First-principles data

| compound | space group | case | theory | remark | result | expt. |
|---|---|---|---|---|---|---|
| ZrO2 | - | (100) surface slab, ~9 Å thick, outermost Zr replaced by Sn | DFT-PBE | - | VBM depth below vacuum 5.6 eV | - |
| wurtzite GaAs (11-20) | P63mc, No. 186 | 6.1 Å thick film | RPBE | doubtful: it includes the strain energy of another functional's geometry | surface energy σ 0.4 J/m² | GaAs (zinc-blende, F-43m): surface energy = 0.86 J/m² ((110) face) |
| cubic MgAgSb | F-43m, No. 216 | - | MACE-MPA-0 (machine-learned potential) | - | volume 24 Å³/atom | MgAgSb (I-4c2): volume = 22.27 Å³/atom (diffraction) |
| zinc-blende CdSe (110) | - | 11.0 Å thick film | PET-MAD-S 1.6 (machine-learned potential) | - | surface energy σ 0.4 J/m² | - |
| anti-NiAs-type NbN (10-10) | - | 7.7 Å thick film | PET-OMAD-S (machine-learned potential) | - | surface energy σ 1.9 J/m² | - |
| cubic CdZn3S4 | P-43m, No. 215 | neutral cadmium on the zinc site (Cd_Zn), 32 atoms per supercell | PBE0@PBE | - | calculated largest energy gap near the Fermi level 3.415 eV; calculated energy gap between occupied and unoccupied states 3.415 eV | Cd0.25Zn0.75S (alloy, P63mc): band gap = 3.2 eV (film, optical absorption) |
| trigonal TaWSSe3 | P3m1, No. 156 | phosphorus substitutional on sulfur (P_S), 1/4 substitution | PBE+D3(BJ) | - | average DOS within approximately ±0.4 eV of the Fermi level 0.391 states/eV per atom | - |
| In6Te5S | - | two-dimensional structure | PET-OMAD-S (machine-learned potential) | - | formation energy from the elements -0.3 eV atom⁻¹ | - |
| trigonal Hf2Nb3WN6 | P3m1, No. 156 | tantalum substitutional on niobium (Ta_Nb) (site 1 of 3), 8.33% Ta doping | DFT-PBEsol | - | average DOS within approximately ±0.4 eV of the Fermi level 0.316 states/eV per atom | - |
| CaRh2 | Fd-3m | - | DFT-r2SCAN | - | average DOS within approximately ±0.4 eV of the Fermi level 0.905 states/eV per atom | - |
| monoclinic Nb6As5P | C2, No. 5 | germanium substitutional on arsenic (Ge_As) (site 1 of 3), 1/15 substitution | rev-vdW-DF2 | doubtful: it includes the strain energy of another functional's geometry | substitution energy 0.9 eV | - |
| CSi2N4 | P21/m | (010) surface, 4.1 Å film | SevenNet-0+D3(BJ) (machine-learned potential) | - | surface energy σ 2.0 J/m² | - |